Computed values

barium palladium nickel antimonide (Ba2PdNiSb2) (P-6m2) | WC | average DOS within approximately ±0.2 eV of the Fermi level: 0.910 states/eV per atom | largest atomic spin magnetic moment: 0.000 μB
calcium tin zinc oxide (CaSn2ZnO4) (Imm2) | r2SCAN+D3(BJ) | V/N: 16 Å^3/atom
hafnium titanium oxide (HfTi7O16) (P1), uniaxially strained by -1% along [001] | DFT (PBEsol) | calculated smallest direct gap: 2.392 eV
SiO2 (Ia-3d), -0.75% biaxial strain in the (111) plane | PET-OMAD-S (machine-learned potential) | V/N: 17 Å^3/atom; vs expt.: unstrained SiO2 (P3221): volume = 12.54 Å³/atom (diffraction)